DFT results

[DFT (LDA)] 8H-SiC (P63mc, No. 186), +1.5% uniaxial strain along [1-100]: atomic volume = 10.3 Å³ per atom; vs experiment: unstrained SiC (8-layer polytype, P63mc): volume 10.34 Å³/atom (diffraction)
[r2SCAN+D3(BJ)] Au4S4I3Br (P1): atomic volume = 27.5 Å³ per atom
[HISS] cubic TiNi4Cu (F-43m, No. 216), on the lattice of ScNi4Cu: lowest optical phonon frequency at Γ (imaginary shown as negative) = 82.89 1/cm
[DFT-r2SCAN] orthorhombic LuScInF7 (Amm2, No. 38): conduction-band effective mass = 1.22 m₀
[v2-sregTM] rhombohedral Mg3ZnSn2O8 (R-3m, No. 166): conduction-band effective mass = 0.26 m₀
[PBEsol0] orthorhombic Y2InGaN4 (Amm2, No. 38): calculated energy band gap = 2.18 eV
[PET-OMAD-S (machine-learned potential)] hcp Re (P63/mmc): elastic constant C44 = 132.5 GPa, Poisson's ratio νH in the Hill approximation = 0.325, longitudinal wave velocity of the polycrystalline aggregate = 4.881 km s⁻¹, transverse acoustic velocity vT in polycrystalline form = 2.485 km s⁻¹, elastic Debye temperature θD = 339.6 K; vs experiment: C44 163 GPa (hcp, single crystal), Poisson's ratio 0.26 (polycrystal, 298 K), longitudinal speed of sound 5.3 km/s (polycrystal), transverse speed of sound 2930 m/s (hcp), Debye temperature 430 K (hcp)
[PET-OMAD-S (machine-learned potential)] tetragonal AlPSe4 (I-4, No. 82): lowest optical phonon frequency at Γ (imaginary shown as negative) = 56.65 1/cm
[DFT-r2SCAN] Sc3TiRh2 (P4mm): D(E) averaged from about 0.2 eV below to about 0.2 eV above EF = 1.194 states/eV per atom
[DFT-HSE06] NaNCO (R-3), at 4 GPa: calculated energy band gap = 6.31 eV
[HSE12] monoclinic GaAlS2Se (Cm, No. 8), -0.5% biaxial strain in the (100) plane: lowest optical phonon frequency at Γ (imaginary shown as negative) = 90.39 1/cm
[DFT-PBEsol] tetragonal LuTaO4 (I41/a, No. 88): ΔEf = -3.30 eV per atom
[DFT-r2SCAN] rhombohedral LaFeO3 (R-3c), -1.2% biaxial strain in the (0001) plane: magnetic moment = 0.97 μ_B/atom; vs experiment: unstrained LaFeO3 (orthorhombic perovskite, Pnma): saturation moment per atom 0.0088 μB (single crystal, in a saturating field, weak ferromagnetic moment of canted antiferromagnet, bulk)
[DFT-HSE06] orthorhombic La4Pt4Bi3Sb (Imm2, No. 44): ΔEf = -1.21 eV per atom
[DFT-HSE06] Sr4NiPtCu2P4 (Imm2), -2% biaxial strain in the (001) plane: calculated energy band gap = 0.00 eV
[PET-MAD-S 1.6 (machine-learned potential)] monoclinic Sr5CaGa4As8 (C2, No. 5): atomic volume = 26.5 Å³ per atom